{"compound": "beta-indium monoselenide", "system": "free-standing 2D crystal, thickness 1 layer", "experiment": "InSe (P63/mmc): band gap 1.34 eV (as the energy of the lowest free exciton, at 17 K, by optical absorption, on a single crystal)", "method": "PBE+D4+SOC", "calculated band gap [eV]": 1.66}